Computed values

cubic Hf3SnO8 (space group P-43m)
functional: DD-RSH-CAM
calculated VBM–CBM gap: 6.76 eV

rhombohedral Nb2InC (space group R3m)
functional: DFT-PBEsol
volume: 15.4 Å3/atom

cubic Ba2IrZnO6 (space group Fm-3m)
functional: LDA (VWN)
remark: not the ground state
calculated VBM–CBM gap: 0.00 eV

SrAuIn2Ge (space group I4mm), +0.5% uniaxial strain along [110]
functional: DFT (r2SCAN)
N(E) within ~0.2 eV of EF: 0.235 states/eV per atom
strain energy Es: 0.141 meV/atom
tension-positive uniaxial stress: 0.375 GPa

hexagonal Zr3CN2 (space group P-62m)
functional: hybrid DFT (HSE06)
N(E) within ~0.2 eV of EF: 0.326 states/eV per atom

trigonal AlSiTe3 (space group P-31m)
functional: r²SCAN+rVV10
lattice parameter along the a axis: 6.863 Å
c: 7.149 Å
crystal density: 4.987 g cm⁻³
⟨dNN⟩: 2.530 Å

orthorhombic AsPO4 (space group Cmcm)
functional: MACE-MPA-0 (machine-learned potential)
remark: doubtful: it relaxed to a cell whose proportions differ from the given one's by over 8%; without LO-TO splitting
highest-frequency Γ mode without LO–TO splitting: 1014 1/cm

Hf2ThO3I6 (space group Cm)
functional: DFT (LDA)
conduction-band effective mass: 0.40 mₑ

monoclinic K2CuF2Br2 (space group C2/m)
functional: DFT (r2SCAN)
remark: doubtful
conduction-band effective mass: 3.70 mₑ

cubic Si (space group Ia-3)
functional: DFT (r2SCAN)
remark: metallic, and in good metals electrons carry most of the heat; the lattice part leaves out scattering by electrons, so may be too high
frequency of the lowest Γ-point optical mode (negative values denote imaginary frequencies): 174.4 1/cm
average κL at room temperature: 35.85 W m-1 K-1
directionally averaged lattice thermal conductivity at room temperature without isotope scattering: 37.04 W m-1 K-1
experiment: thermal conductivity = 20 W/(m K) (polycrystal, 300 K, measured total)

monoclinic ScInAl2N4 (space group P2/m), -1% (001) biaxial strain
functional: hybrid DFT (HSE06)
calculated VBM–CBM gap: 3.07 eV

KPN2 (space group Fd-3m)
functional: GAM
Hill shear modulus: 110.2 GPa
VRH-averaged elastic modulus E: 274.5 GPa
elastic stiffness constant C11: 263.2 GPa
elastic stiffness constant C12: 137.6 GPa
elastic stiffness constant C44: 160.7 GPa

rhombohedral Mg2Be3STe4 (space group R3m)
functional: HLE17
conduction-band effective mass: 0.37 mₑ

tetragonal TaPd (space group P4/mmm)
functional: PBEsol+DMFT
largest long-lived d-shell local moment in the paramagnetic state: 0.019 μ_B
highest instantaneous on-site magnetic moment of the d electrons: 0.825 μ_B
QP mass enhancement: 1.012

rhombohedral ordered In0.5Ga0.5N (space group R-3m), at 3 gigapascals
functional: GFN1-xTB (tight binding)
volume: 12.3 Å3/atom

Pt3AuAl8 (space group Pm-3m)
functional: r²SCAN+rVV10
formation energy: -0.82 eV atom⁻¹

orthorhombic TiAuZnGa (space group Pmmm)
functional: SG4
volume: 15.3 Å3/atom

monoclinic In3Bi2 (space group C2/m)
functional: DFT (LDA)
N(E) within ~0.4 eV of EF: 0.411 states/eV per atom

orthorhombic TaPd3 (space group Pmmn), using the TaNi3 cell parameters
functional: DFT (LDA)
N(E) within ~0.2 eV of EF: 0.421 states/eV per atom

ZrTiPt2Si2 (space group P-4m2), -0.8% biaxial strain in the (100) plane
functional: DFT-PBEsol
volume: 17.5 Å3/atom

Li2YScSe2S2 (space group P2/m)
functional: PET-OMat-S (machine-learned potential)
Hill shear modulus: 28.11 GPa
VRH-averaged elastic modulus E: 70.07 GPa
frequency of the highest optical mode at Γ in the computed cell: 319.9 1/cm
alloy formation enthalpy from the P2/m parent compounds Li2YScSe4 and Li2YScS4: 2.910 meV/atom
polycrystalline Poisson's ratio ν (Hill average): 0.246
polycrystalline longitudinal elastic wave velocity vl: 4.743 km/s

Au2ZnSiS2Se2 (space group C2)
functional: DFT-PBEsol
remark: doubtful
static dielectric constant κ: 12.6

cubic La3CoSn (space group Pm-3m), +0.8% (111) biaxial strain
functional: hybrid DFT (HSE06)
N(E) within ~0.2 eV of EF: 0.591 states/eV per atom
strain energy Es: 1.261 meV/atom
average in-plane normal stress (+ tensile, − compressive): 0.863 GPa

rhombohedral ordered In0.4Al0.6N (space group R3m), +1% (0001) biaxial strain
functional: DFT (r2SCAN)
remark: without LO-TO splitting
highest-frequency Γ mode without LO–TO splitting: 838 1/cm

monoclinic In3PS3 (space group Cm)
functional: DFT (r2SCAN)
volume: 27.0 Å3/atom

FeSi (space group Pm-3m)
functional: DFT-PBEsol
N(E) within ~0.2 eV of EF: 0.363 states/eV per atom
Hill shear modulus: 123.7 GPa
VRH-averaged elastic modulus E: 320.2 GPa
elastic stiffness constant C11: 464.3 GPa
elastic stiffness constant C12: 157.4 GPa
elastic stiffness constant C44: 107.0 GPa
experiment: FeSi (P213): shear modulus = 116.5 GPa (ultrasonic interferometry with synchrotron X-rays), Young's modulus = 312 GPa (polycrystal, 273 K, flexural resonance)

rhombohedral LaAgNiZn (space group R3m)
functional: DFT (r2SCAN)
N(E) within ~0.2 eV of EF: 0.622 states/eV per atom
average vF: 4.477 10⁵ m/s

VMoAs2 (space group P-3m1)
functional: MACE-MPA-0 (machine-learned potential)
frequency of the lowest Γ-point optical mode (negative values denote imaginary frequencies): 180.6 1/cm

cubic Cs2OsZnC6N6 (space group Fm-3m)
functional: DD-r²SCANH
strong optical absorption onset E_onset at 10 μm⁻¹: 7.170 eV
power reflection coefficient at 589 nm: 7.150 %
real part of the complex refractive index at 589 nm: 1.730
extinction coefficient k at 589 nm: 0.000
real part of the complex refractive index at 193 nm: 2.144
extinction coefficient k at 193 nm: 0.000

Zr4CdGa (space group I422), +2% uniaxial strain along [110]
functional: HSEsol+SOC
calculated VBM–CBM gap: 0.00 eV

orthorhombic Ca2Pd2Cu (space group Immm)
functional: DFT-PBEsol
remark: without LO-TO splitting
highest-frequency Γ mode without LO–TO splitting: 224 1/cm

CaZn3Te4 (space group Pm)
functional: r²SCAN+D3(BJ)-ATM
frequency of the lowest Γ-point optical mode (negative values denote imaginary frequencies): 17.81 1/cm
relative permittivity εr (electronic contribution, averaged over directions): 6.799
n∞ (orientational average): 2.607